DFT results

- zincblende SiC(110) slab, H-terminated 9.3 Å slab: HSE06@PBE computed min. direct gap 2.974 eV [experimental value: bulk SiC (3C, F-43m): smallest direct gap = 6.0 eV (298 K)]
- rhombohedral AlGaPSb(112̄0) slab (R3m, rhombohedral), 4.1 Å thick: LDA computed min. direct gap 1.805 eV
- B1 NaH(001) slab, 21.6 Å thick: HSE06@PBE computed min. direct gap 4.624 eV
- zinc-blende AlAs (F-43m), (110) surface, 6.0 Å film: r2SCAN computed min. direct gap 0.803 eV [experimental value: bulk AlAs (zincblende, F-43m): smallest direct gap = 2.95 eV (300 K)]
- orthorhombic SnC(001) slab (Pnnm, orthorhombic), 3.5 Å thick: PBEsol (remark: doubtful: the gap is so narrow that the bands may be crossed or inverted) computed min. direct gap 0.168 eV
- brucite H₂MgO₂ (P3̄m1, trigonal), two-dimensional (2D) nanosheet, 4-layer slab: HSE06@PBE computed min. direct gap 5.011 eV
- rocksalt SrTe(110) slab (Fm3̄m, cubic), 9.4 Å thick: HSEsol computed min. direct gap 2.577 eV [experimental value: bulk SrTe (Fm-3m): smallest direct gap = 3.6 eV (optical spectroscopy)]
- wurtzite CdS(112̄0) slab, 12.6 Å thick: HSE06@PBE computed min. direct gap 2.465 eV [experimental value: bulk CdS (P63mc): band gap = 2.42 eV (bulk)]
- trigonal GaIn₂P₃(112̄0) slab (P3m1, trigonal), 6.1 Å thick: PBE0@PBE computed min. direct gap 2.198 eV
- corundum-type In₂O₃: HSE06@PBE computed min. direct gap 2.720 eV [experimental value: In2O3 (Ia-3): band gap = 2.6 eV]
- trigonal PdRb₂C₂ (P3̄m1, trigonal): HSE06@PBE computed min. direct gap 2.547 eV [experimental value: smallest direct gap = 2.77 eV (powder, diffuse reflectance)]
- orthorhombic Sn₂GeSiO₈(010) slab (Cmm2, orthorhombic), 9.6 Å thick: PBE computed min. direct gap 0.843 eV
- monoclinic ordered Mg₀.₅Zn₀.₅O(010) slab (C2/m, monoclinic), 7.5 Å thick: PBEsol computed min. direct gap 0.876 eV [experimental value: Mg0.5Zn0.5O (alloy, P63mc): band gap = 4.5 eV (film)]
- ScN, (001) film, about 9 Å thick, with Y for the outermost Sc: HSEsol computed min. direct gap 0.995 eV
- monoclinic SnSSe (C2/m, monoclinic), two-dimensional (2D) nanosheet, 2-layer slab: rev-vdW-DF2 computed min. direct gap 0.789 eV
- KMgSb (P4/nmm), (100) surface, 4.8 Å film: HSE06@PBE computed min. direct gap 1.611 eV
- wurtzite AlN(101̄0) slab (P6₃mc, hexagonal), 13.5 Å thick: rVV10 computed min. direct gap 2.748 eV [experimental value: bulk AlN (adamantine, P63mc): band gap = 6.2 eV (300 K)]
- alpha-cristobalite-like CO₂(001) slab, 4.2 Å thick: r²SCAN+D3(BJ) computed min. direct gap 6.050 eV
- trigonal ZnCdSeTe(112̄0) slab (P3m1, trigonal), 8.6 Å thick: HSE06@PBE computed min. direct gap 2.497 eV
- monoclinic Ge₂Bi₃SbTe₈ (Pm, monoclinic), two-dimensional (2D) nanosheet, 1L nanosheet: rev-vdW-DF2 computed min. direct gap 1.018 eV
- orthorhombic ordered Sn₀.₅Si₀.₅O₂(110) slab (C222₁, orthorhombic), 5.1 Å thick: HSE06@PBE computed min. direct gap 4.736 eV
- YScO3 (R3c), (11-20) surface, 8.3 Å film: PBEsol computed min. direct gap 3.627 eV
- monoclinic MoSSe (Cm, monoclinic): HSE06@PBE computed min. direct gap 2.059 eV
- monoclinic MoWS₂Se₂ (Cm, monoclinic), two-dimensional (2D) nanosheet, 2-layer slab: r²SCAN+D3(BJ) computed min. direct gap 1.537 eV [experimental value: MoWS2Se2 (alloy, P63/mmc): optical gap = 1.74 eV (nanostructure, UV-Vis absorbance)]
- RbAuI3 (C2/m), (100) surface, 11.7 Å film: HSE06@PBE computed min. direct gap 1.385 eV
- ZnSiN2 (R3m): HSE06@PBE computed min. direct gap 2.057 eV
- monoclinic Ga₂S₂Se(010) slab (Cc, monoclinic), 13.1 Å thick: PBEsol computed min. direct gap 1.481 eV
- monoclinic Bi₂Na₂S₃Te(010) slab (Cm, monoclinic), 6.3 Å thick: PBE0@PBE computed min. direct gap 1.811 eV
- ScSnSe2I (I-4m2): HSE06 computed min. direct gap 1.071 eV
- orthorhombic ordered Si₀.₅Sn₀.₅(100) slab (Pmm2, orthorhombic), H-terminated 14.9 Å slab: HSE06 computed min. direct gap 1.320 eV
- Ga3PAsSb (Imm2), (100) surface, 4.1 Å film: PBE computed min. direct gap 0.846 eV
- YAlO3 (R-3c): HSE06@PBE computed min. direct gap 7.079 eV